Calculated properties

| compound | symmetry | case | method | result | observed |
|---|---|---|---|---|---|
| L12 Ni3Mn | Pm-3m, #221 | - | PET-OMATPES scaled to r2SCAN, in a cluster expansion on structures that the potential relaxed and DFT didn't | critical temperature for disordering from a machine-learned interatomic potential's cluster expansion, scaled to density functional theory 2410 K; temperature of complete disorder from a cluster expansion fitted to a machine-learned potential and scaled to DFT 2460 K; degree of antisite disorder at T = 1000 K from an ML-potential cluster expansion rescaled to DFT 0.1 %; ordering energy ΔE_ord (CE of a machine-learned interatomic potential, with scaling to DFT) 117 meV per atom | - |
| RuNa3O4 | C2/m, #12 | - | DFT (r2SCAN) | ρ_calc 4.17 g/cm^3; ΔE vs. competing phases -67 meV per atom; E_coh per atom 4.21 eV per atom | - |
| CeNiSn | Pnma | - | DFT (r2SCAN) | ρ_calc 8.13 g/cm^3; ΔE vs. competing phases 27 meV per atom; E_coh per atom 4.59 eV per atom; density of states at the Fermi level 1.05 per eV per atom | - |
| As2Te | P-3m1, #164 | - | the learned potential PET-MAD, at its own relaxed structure and not DFT's | MLIP-relaxed volume 26.64 A^3/atom; formation energy ΔEf with structures relaxed and evaluated by a machine-learned interatomic potential 0.060 eV per atom; MLIP energy above competing phases (MLIP-relaxed structures) 64 meV per atom | - |
| InHg2AgSe4 | I-42m, #121 | - | r2SCAN+rVV10 | volume per atom 28.3 A^3/atom | - |
| La2BaS4 | Cmcm, #63 | - | hybrid DFT (HSE06) | computed band gap 2.47 eV | - |
| ZrCoGa | P-62m | - | DFT (r2SCAN) | formation enthalpy -0.53 eV per atom | - |
| W3Ti5B4N4 | Amm2, #38 | - | DFT (r2SCAN) | magnetic moment per atom 0.00 μB per atom | - |
| Cr4F11 | C2/c, #15 | - | DFT (r2SCAN) | formation enthalpy -2.99 eV per atom | - |
| RhRuMnGe | P4/nmm, #129 | - | DFT (r2SCAN) | ρ_calc 10.18 g/cm^3; ΔE vs. competing phases 11 meV per atom; E_coh per atom 5.17 eV per atom; density of states at the Fermi level 0.64 per eV per atom | - |
| CoK2S2 | Ibam, #72 | - | DFT-PBE | maximum atomic magnetic moment μ_max 1.91 μ_B; saturation magnetization 0.00 T; energy of the lowest non-ferromagnetic order relative to the ferromagnetic state -102 meV per magnetic atom | - |
| Tl2HgLa3Li3 | P-62m, #189 | - | DFT (r2SCAN) | magnetic moment per atom 0.18 μB per atom | - |
| sulvanite-type TaCu3Se4 | P-43m, #215 | - | DFT (r2SCAN) | electronic part of the relative permittivity at the r²SCAN level 6.80 | - |
| BeOsSi | Pnma, #62 | - | DFT (r2SCAN) | formation enthalpy -0.47 eV per atom | - |
| CaCs2F4 | I4/mmm, #139 | - | r2SCAN0 | volume per atom 21.2 A^3/atom | - |
| NaLi2FeF6 | Fm-3m | - | r2SCAN+U | maximum atomic magnetic moment μ_max 4.07 μ_B; saturation magnetization 0.00 T; energy of the lowest non-ferromagnetic order relative to the ferromagnetic state -1 meV per magnetic atom | - |
| Heusler Ni2NbGa | Fm-3m | - | DFT (r2SCAN) | ρ_calc 8.90 g/cm^3; ΔE vs. competing phases 40 meV per atom; E_coh per atom 5.00 eV per atom; density of states at the Fermi level 0.52 per eV per atom | - |
| PdFeCsF6 | Pmmm, #47 | - | r2SCAN+U | magnetic moment per atom 0.00 μB per atom | - |
| Cd3BeS4 | P63mc | - | hybrid DFT (HSE06) | computed smallest direct gap 2.77 eV | - |
| MoO(PO4) | P4/n | - | r2SCAN+rVV10 | volume per atom 11.4 A^3/atom | MoO(PO4) (Cc): volume 12.23 Å³/atom (300 K, diffraction) |
| (PBrCl2)(POCl3) | P-1 | - | r2SCAN+D4 | ρ_calc 2.28 g/cm^3; ΔE vs. competing phases 8 meV per atom | - |
| PbS | Cmcm, #63 | - | r2SCANh | computed smallest direct gap 2.00 eV; ρ_calc 7.45 g/cm^3 | PbS (cubic, Fm-3m): density 7.5 g/cm³; PbS (rocksalt, Fm-3m): smallest direct gap 0.41 eV (300 K, direct) |
| PbZnYb2 | Fm-3m, #225 | spin-paired calculation | DFT (r2SCAN) | modulus of elasticity in shear 25.2 GPa; Young's modulus E 63.9 GPa | - |
| NiHPO4·H2O | Cmc21, #36 | - | r2SCAN+U | maximum atomic magnetic moment μ_max 1.72 μ_B; saturation magnetization 0.00 T; energy of the lowest non-ferromagnetic order relative to the ferromagnetic state -4 meV per magnetic atom | - |
| ordered NiSe1.5S0.5 | P2/m, #10 | - | DFT (r2SCAN) | maximum atomic magnetic moment μ_max 1.26 μ_B; saturation magnetization 0.00 T | - |
| NaMnO2 | Cmcm | - | r2SCAN+U | modulus of elasticity in shear 63.1 GPa; Young's modulus E 157 GPa | - |
| α-PbO2-type GeO2 | - | - | hybrid DFT (HSE06) | formation enthalpy -1.66 eV per atom | GeO2 (phase not stated): formation enthalpy -580 kJ/mol (298 K) |
| AgSnF8 | C2/m | - | DFT (r2SCAN) | ρ_calc 4.59 g/cm^3; ΔE vs. competing phases 53 meV per atom; E_coh per atom 3.04 eV per atom | - |
| SnFeCsS3 | Fmm2, #42 | - | DFT (r2SCAN) | ρ_calc 3.91 g/cm^3; ΔE vs. competing phases 41 meV per atom; E_coh per atom 3.76 eV per atom | - |
| HgLiO | R-3m, #166 | - | DFT (r2SCAN) | formation enthalpy -1.16 eV per atom | - |
| CrCu6O8 | Fm-3m, #225 | - | r2SCAN+U | formation enthalpy -0.99 eV per atom | - |
| YLu2N2I3 | C2/m, #12 | - | DD-r2SCANH with spin-orbit coupling | computed band gap 2.63 eV | - |